Calculated properties

[r2SCAN+rVV10] tetragonal Mg8S6TeSe (No. 121): volume per atom = 24.0 Å³ per atom
[DFT-r2SCAN] trigonal TiHfN (No. 156): volume per atom = 14.0 Å³ per atom
[rev-vdW-DF2] monoclinic Sn6TeS8 (No. 8): volume per atom = 24.3 Å³ per atom
[PET-OMat-S (machine-learned potential)] Sc3RhAu2 (P4/mmm): volume per atom = 18.7 Å³ per atom
[MACE-MPA-0 (machine-learned potential)] rhombohedral Bi2Sr3 (No. 167): volume per atom = 46.4 Å³ per atom
[PET-OMat-S+D3(BJ) (machine-learned potential)] tetragonal UGeO4 (No. 88): volume per atom = 12.1 Å³ per atom [expt.: volume = 12.09 Å³/atom (diffraction)]
[HSE12s] orthorhombic Nb2TiGe (No. 63): volume per atom = 16.5 Å³ per atom
[MACE-MPA-0+D3(BJ) (machine-learned potential)] monoclinic PdBaO3 (No. 12): volume per atom = 15.1 Å³ per atom